DFT results

Formula	Symmetry	experimental value	Method	Remark	Result
K2AgSb	Cmcm	-	DFT-HSE06	-	calculated least direct gap 1.94 eV; density 3.65 g/cm³; energy above competing phases -33 meV/atom
BeGeF6	R-3	-	DFT-r2SCAN	-	harmonic heat capacity per volume at 298 K by r2SCAN 3.25 MJ/(m³·K)
ThC2	I4/mmm	ThC2 (monoclinic, C2/c): formation enthalpy = -117.2 kJ/mol (298 K)	vdW-DF3-opt2	-	energy of formation -0.3 eV per atom
NaLi(NO3)2	R-3	-	DFT-r2SCAN	-	static permittivity 6
Rb3P4F3	P2/m	-	DFT-HSE06	-	calculated band gap 1.7 eV
Ta3SbS6	Cm	-	DFT-r2SCAN	-	volume 20 Å³ per atom
Cs2LiNbS4	P-1	-	DFT-HSE06	-	calculated band gap 3.4 eV
Pa2CO2	P-3m1	-	DFT-r2SCAN	-	volume 15 Å³ per atom
Y2FeN3	Immm	-	DFT-r2SCAN	-	hole mass in the heaviest direction 1.58 mₑ; holes' distance to the next band at their edge 0.16 eV; electrons' least distance to the next band, among the states near their edge 0.09 eV; holes' least distance to the next band, among the states near their edge 0.05 eV
Y4PdTl12	Im-3m	-	DFT-r2SCAN	-	energy of formation -0.3 eV per atom
RhTaO4	I4_1md	-	DFT-r2SCAN	-	calculated band gap 1.3 eV
NbV2P	P4_2/mmc	-	a learned potential, at 300 K with vibrations, on a structure that the potential relaxed and DFT didn't	-	volume at 300 K with vibrations by a learned potential 13.77 Å³ per atom
CoCu2AgAu7O2	R3m	-	r2SCAN+rVV10	-	highest plasma frequency of any direction 7.79 eV; difference between the highest and the lowest plasma frequency 6.49 eV
K3Au3As2	R-3m	-	r2SCAN+rVV10	without LO-TO splitting	top optical phonon 227 cm⁻¹
CaBiBr2	R-3m	-	rev-vdW-DF2	-	energy of formation -1.5 eV per atom
BaRh	Cmcm	-	DFT-r2SCAN	-	calculated band gap 0.0 eV
Hf2Zr3Rh3N	P6_3/mcm	-	a learned potential, Reuss's bound at 300 K, on a structure that the potential relaxed and DFT didn't	-	Reuss bulk modulus at 300 K by a learned potential 172.9 GPa
TaOsSb	F-43m	-	DFT-r2SCAN	-	energy of formation -0.3 eV per atom
Lu5YNiCu3	P4mm	-	DFT-r2SCAN	-	calculated band gap 0.0 eV
NbWO2Cl4	P-1	-	r2SCAN+rVV10	-	volume 19 Å³ per atom
vysotskite (PdS)	P42/m	band gap = 1.6 eV	DFT-r2SCAN	-	calculated band gap 0.2 eV
RbZnSb	P6_3/mmc	-	r2SCAN+rVV10	-	calculated Kane energy of the transition across the least direct gap 10.38 eV
Cs2NbO2N	Pnma	-	G₀W₀@r2SCAN, before the exciton	-	calculated band gap by G0W0, before the exciton 4.31 eV
ScTaN2	P63/mmc	-	DFT-r2SCAN	-	density 9.83 g/cm³; energy above competing phases -77 meV/atom; cohesive energy 7.26 eV/atom
PbClF	P31m	PbClF (P4/nmm): band gap = 5.2 eV (single crystal, reflection spectroscopy)	DFT-HSE06	-	calculated band gap 4.2 eV
Tl2YSbS4	P2/c	-	DFT-HSE06	-	calculated band gap 1.4 eV
K2W4O13	C2	-	DFT-r2SCAN	-	density 5.78 g/cm³; energy above competing phases 14 meV/atom; cohesive energy 6.07 eV/atom
Li3AgH	Pm-3m	-	DFT-r2SCAN	-	energy of formation -0.2 eV per atom
NaSm(CO3)2	R-3	-	DFT-r2SCAN	-	density 3.94 g/cm³; energy above competing phases 42 meV/atom
InGa3AsP3	Cm	-	r2SCAN+rVV10	-	hole mass in the heaviest direction 3.21 mₑ; holes' distance to the next band at their edge 0.18 eV; electrons' least distance to the next band, among the states near their edge 0.47 eV; holes' least distance to the next band, among the states near their edge 0.10 eV; distance from the electrons' edge to the other spin's 0.00 eV; distance from the holes' edge to the other spin's 0.00 eV
barium monoferrite (BaFe2S4)	I4/m	-	DFT-r2SCAN	-	mean electron mass 3.02 electron masses
Ra2ZnN2	I4/mmm	-	HSE06 with spin-orbit coupling where it matters	-	mean electron mass 0.32 electron masses